Relaxed structures from a DFT study of Zn on Nb's site in LiNbO3 (R3c)

They can include metastable forms and reference structures, such as a clean host or a free molecule. Learned potentials proposed many of the starting structures, and made any amorphous part.

A periodic cell (Li16Nb15O48Zn, charge +1), relaxed in r2SCAN with forces of up to 0.57 eV/Å left:
80
Lattice="-5.1376 -8.8986 0 -10.2753 0 0 -5.1376 -2.9662 -9.2559" pbc="T T T"
Li -7.736 -7.398 -9.25
Li -15.449 -11.811 -9.226
Li -12.838 -7.423 -9.232
Nb -15.388 -5.923 -8.555
Nb -10.28 -5.889 -8.563
Nb -18.05 -10.361 -8.538
Nb -12.837 -10.407 -8.53
O -14.482 -4.523 -7.779
O -14.574 -10.545 -7.667
O -17.291 -8.793 -7.666
O -14.409 -7.339 -7.676
O -9.237 -7.221 -7.668
O -11.902 -2.817 -7.657
O -9.386 -10.385 -7.625
O -12.139 -8.879 -7.637
O -11.922 -6.166 -7.643
O -6.758 -6.034 -7.595
O -9.645 -4.371 -7.633
O -6.862 -2.88 -7.624
Li -15.426 -8.893 -7.008
Li -10.254 -8.757 -7.047
Li -12.742 -4.514 -6.984
Li -7.789 -4.431 -6.936
Zn -5.09 -3.081 -6.927
Nb -12.895 -7.455 -6.251
Nb -7.671 -7.415 -6.274
Nb -10.308 -2.876 -6.257
O -8.742 -8.746 -5.361
O -11.16 -7.724 -5.374
O -8.308 -5.8 -5.374
O -11.41 -4.254 -5.396
O -16.175 -10.293 -5.339
O -13.854 -8.822 -5.347
O -16.299 -7.548 -5.333
O -13.498 -5.926 -5.325
O -8.665 -3.135 -5.328
O -5.933 -4.145 -5.218
O -3.775 -3.129 -5.207
Li -10.306 -5.853 -4.758
O -5.16 -2.991 -4.664
Li -5.095 -5.872 -4.583
Li -2.666 -1.481 -4.612
Li -7.905 -1.505 -4.466
Nb -15.449 -8.859 -3.933
Nb -10.186 -8.715 -3.861
Nb -12.798 -4.495 -3.889
Nb -7.782 -4.457 -3.894
O -11.898 -9.131 -3.131
O -7.08 -2.876 -3.067
O -4.123 -1.294 -3.076
O -6.804 -9.05 -2.982
O -14.753 -7.387 -2.972
O -9.5 -7.268 -2.99
O -11.819 -5.867 -3.048
O -6.73 -5.771 -3.02
O -4.211 -4.704 -3.011
O -9.438 -4.594 -3.03
O -12.194 -2.915 -3.042
O -9.313 -1.31 -3.005
Li -5.128 -2.962 -2.5
Li -12.836 -7.438 -2.289
Li -10.306 -2.92 -2.305
Li -7.651 -7.362 -2.221
Nb -5.143 -5.878 -1.588
Nb -7.686 -1.503 -1.61
Nb -2.614 -1.472 -1.602
Nb -10.291 -5.888 -1.529
Li -15.413 -8.888 -0.806
O -13.494 -8.805 -0.768
O -8.685 -2.875 -0.785
O -8.431 -8.834 -0.723
O -11.265 -7.278 -0.724
O -6.17 -7.276 -0.734
O -13.747 -6.079 -0.707
O -8.615 -6.071 -0.694
O -11.015 -4.36 -0.71
O -5.849 -4.369 -0.711
O -3.581 -2.85 -0.739
O -11.188 -1.668 -0.737
O -6.026 -1.628 -0.712

A periodic cell (Li16Nb15O48Zn, charge +3), relaxed in DD-RSH-CAM with forces of up to 0.42 eV/Å left:
80
Lattice="-5.1376 -8.8986 0 -10.2753 0 0 -5.1376 -2.9662 -9.2559" pbc="T T T"
Li -7.732 -7.354 -9.254
Li -12.786 -7.418 -9.24
Li -10.314 -2.99 -9.239
Nb -10.281 -5.918 -8.552
Nb -12.919 -10.382 -8.501
Nb -17.961 -10.289 -8.517
Nb -15.364 -6.006 -8.511
Zn -5.118 -2.985 -7.79
O -9.307 -10.291 -7.671
O -14.529 -4.612 -7.709
O -14.555 -10.594 -7.619
O -12.203 -8.931 -7.587
O -17.32 -8.781 -7.621
O -14.376 -7.313 -7.618
O -9.208 -7.128 -7.614
O -11.861 -6.253 -7.618
O -6.706 -6.087 -7.588
O -9.769 -4.389 -7.613
O -6.959 -2.865 -7.633
O -11.935 -2.743 -7.589
Li -10.237 -8.721 -7.078
Li -12.728 -4.564 -7.074
Li -7.864 -4.482 -7.097
Li -15.419 -8.894 -6.971
Nb -12.855 -7.484 -6.217
Nb -7.65 -7.371 -6.222
Nb -10.346 -2.91 -6.221
O -4.131 -2.801 -5.495
O -8.239 -5.775 -5.35
O -5.957 -3.871 -5.373
O -16.106 -10.315 -5.314
O -13.855 -8.758 -5.305
O -8.723 -8.601 -5.294
O -11.182 -7.764 -5.337
O -16.326 -7.595 -5.301
O -13.388 -5.941 -5.298
Li -10.268 -5.916 -5.288
O -11.432 -4.234 -5.346
O -8.763 -3.208 -5.282
O -5.16 -3.066 -4.809
Li -7.699 -10.162 -4.465
Li -15.206 -6.126 -4.443
Li -7.971 -1.536 -4.43
Nb -15.437 -8.895 -3.963
Nb -10.191 -8.676 -3.786
Nb -12.686 -4.631 -3.783
Nb -7.909 -4.459 -3.802
O -4.158 -4.758 -3.114
O -7.169 -2.883 -3.094
O -4.101 -1.24 -3.099
O -11.825 -9.137 -3.05
O -6.735 -9.136 -2.977
O -14.847 -7.422 -2.969
O -6.71 -5.645 -3.042
O -12.285 -2.993 -3.034
O -9.302 -1.234 -2.967
O -9.53 -7.293 -2.877
O -11.798 -5.896 -2.898
O -9.444 -4.622 -2.902
Li -5.143 -2.906 -2.272
Li -12.878 -7.501 -2.235
Li -7.613 -7.387 -2.228
Li -10.324 -2.9 -2.234
Nb -5.122 -5.894 -1.579
Nb -7.704 -1.502 -1.576
Nb -2.594 -1.468 -1.57
Nb -10.263 -5.927 -1.45
Li -15.407 -8.882 -1.259
O -8.703 -2.817 -0.752
O -13.475 -8.853 -0.736
O -8.36 -8.855 -0.719
O -6.137 -7.221 -0.735
O -13.764 -6.116 -0.739
O -10.938 -4.408 -0.651
O -5.745 -4.39 -0.7
O -3.606 -2.766 -0.709
O -11.225 -1.689 -0.727
O -6.083 -1.717 -0.695
O -11.253 -7.248 -0.631
O -8.627 -6.111 -0.627

A periodic cell (Li16Nb15O48Zn, charge +1, net moment 2 μB), relaxed in HSE06 with forces of up to 0.16 eV/Å left:
80
Lattice="-5.1376 -8.8986 0 -10.2753 0 0 -5.1376 -2.9662 -9.2559" pbc="T T T"
Nb -15.368 -5.966 -8.561
Nb -10.266 -5.931 -8.561
Nb -18.03 -10.371 -8.548
Nb -12.882 -10.4 -8.518
O -9.39 -10.567 -7.793
O -14.568 -4.522 -7.779
O -14.548 -10.578 -7.65
O -17.37 -8.837 -7.655
O -14.385 -7.299 -7.668
O -9.24 -7.218 -7.665
O -11.892 -6.219 -7.67
O -6.893 -2.899 -7.728
O -11.892 -2.788 -7.669
O -12.177 -8.922 -7.604
O -6.718 -6.098 -7.627
O -9.722 -4.406 -7.642
Li -10.223 -8.862 -7.142
Li -12.744 -4.537 -7.091
Li -15.426 -8.889 -6.964
Li -7.847 -4.461 -7.036
Zn -5.268 -3.213 -6.762
Nb -7.661 -7.409 -6.255
Nb -12.847 -7.452 -6.233
Nb -10.33 -2.904 -6.244
O -13.442 -5.885 -5.359
O -8.304 -5.841 -5.378
O -11.48 -4.176 -5.372
O -16.087 -10.298 -5.342
O -13.852 -8.746 -5.344
O -8.699 -8.651 -5.306
O -11.204 -7.75 -5.344
O -16.332 -7.614 -5.339
O -6.125 -4.428 -5.312
O -8.735 -3.194 -5.337
O -3.989 -2.508 -5.171
O -5.145 -1.88 -5.117
Li -10.225 -5.905 -4.662
Li -15.338 -5.95 -4.626
Li -7.633 -10.229 -4.495
Li -7.913 -1.532 -4.519
Nb -15.407 -8.873 -3.912
Nb -7.765 -4.499 -3.893
Nb -10.194 -8.811 -3.849
Nb -12.786 -4.554 -3.846
O -11.873 -9.19 -3.125
O -9.421 -4.679 -3.054
O -4.242 -4.65 -3.127
O -7.068 -2.945 -3.121
O -9.269 -1.309 -3.059
O -6.749 -9.117 -3.012
O -14.783 -7.35 -3.044
O -9.59 -7.32 -2.991
O -11.853 -5.836 -2.996
O -6.774 -5.764 -2.974
O -12.259 -2.955 -3.039
O -4.099 -1.219 -2.924
Li -5.115 -2.953 -2.367
Li -12.839 -7.475 -2.272
Li -7.663 -7.429 -2.257
Li -10.293 -2.947 -2.346
Nb -5.145 -5.925 -1.61
Nb -7.692 -1.514 -1.632
Nb -2.563 -1.474 -1.555
Nb -10.254 -5.928 -1.526
O -13.44 -8.862 -0.798
O -13.77 -6.133 -0.756
O -8.683 -2.854 -0.799
O -8.351 -8.834 -0.728
O -11.267 -7.253 -0.727
O -6.147 -7.221 -0.719
O -8.629 -6.113 -0.672
O -10.943 -4.409 -0.717
O -5.753 -4.397 -0.737
O -3.551 -2.794 -0.686
O -11.174 -1.697 -0.73
O -6.072 -1.713 -0.731
Li -15.369 -8.872 -0.189
Li -10.319 -8.897 -0.022
Li -7.662 -4.444 -0.005
Li -2.582 -4.448 -0.001

A periodic cell (Li16Nb15O48Zn, charge +3), relaxed in DD-RSH-CAM with forces of up to 0.22 eV/Å left:
80
Lattice="-5.1376 -8.8986 0 -10.2753 0 0 -5.1376 -2.9662 -9.2559" pbc="T T T"
Li -12.799 -7.45 -9.234
Li -7.693 -7.344 -9.242
Li -10.367 -2.962 -9.23
Nb -10.281 -5.909 -8.567
Nb -12.957 -10.391 -8.486
Nb -17.959 -10.278 -8.489
Nb -15.36 -5.966 -8.488
Zn -5.162 -2.916 -8.135
O -9.298 -10.305 -7.654
O -14.578 -10.588 -7.603
O -12.223 -8.919 -7.604
O -17.322 -8.766 -7.607
O -14.37 -7.269 -7.602
O -9.232 -7.115 -7.558
O -11.834 -6.238 -7.565
O -6.72 -6.09 -7.599
O -14.614 -4.537 -7.644
O -9.762 -4.412 -7.567
O -6.971 -2.858 -7.638
O -11.92 -2.745 -7.597
Li -10.263 -8.748 -7.068
Li -7.843 -4.475 -7.053
Li -15.43 -8.873 -6.978
Li -12.765 -4.537 -7.044
Nb -12.851 -7.503 -6.211
Nb -7.658 -7.361 -6.213
Nb -10.356 -2.913 -6.202
Li -10.283 -5.918 -5.63
O -11.173 -7.818 -5.35
O -11.443 -4.23 -5.355
O -16.124 -10.316 -5.299
O -13.863 -8.784 -5.313
O -8.698 -8.589 -5.263
O -16.308 -7.584 -5.309
O -13.365 -5.99 -5.259
O -8.224 -5.759 -5.346
O -8.768 -3.199 -5.265
O -3.889 -3.046 -5.284
O -5.671 -4.184 -5.194
O -5.144 -3.038 -5.202
Li -7.709 -10.149 -4.481
Li -15.198 -6.086 -4.492
Li -7.966 -1.54 -4.438
Nb -15.442 -8.879 -3.989
Nb -10.197 -8.665 -3.773
Nb -12.703 -4.616 -3.786
Nb -7.924 -4.459 -3.787
O -4.182 -4.722 -3.091
O -7.142 -2.884 -3.102
O -4.119 -1.252 -3.099
O -11.834 -9.114 -3.016
O -6.734 -9.132 -2.974
O -14.857 -7.416 -2.965
O -6.746 -5.647 -2.996
O -12.282 -2.991 -3.02
O -9.303 -1.215 -2.959
O -9.545 -7.29 -2.854
O -11.825 -5.865 -2.859
O -9.441 -4.593 -2.86
Li -5.156 -2.944 -2.346
Li -12.874 -7.483 -2.229
Li -7.635 -7.373 -2.225
Li -10.341 -2.895 -2.23
Nb -5.128 -5.909 -1.562
Nb -7.712 -1.49 -1.575
Nb -2.607 -1.455 -1.57
Li -15.406 -8.901 -1.411
Nb -10.284 -5.908 -1.438
O -13.509 -8.857 -0.716
O -8.382 -8.849 -0.719
O -6.101 -7.264 -0.704
O -13.767 -6.108 -0.728
O -5.75 -4.41 -0.666
O -8.71 -2.783 -0.715
O -3.593 -2.762 -0.686
O -6.096 -1.708 -0.673
O -11.226 -1.633 -0.713
O -11.265 -7.238 -0.62
O -8.636 -6.115 -0.625
O -10.933 -4.386 -0.629
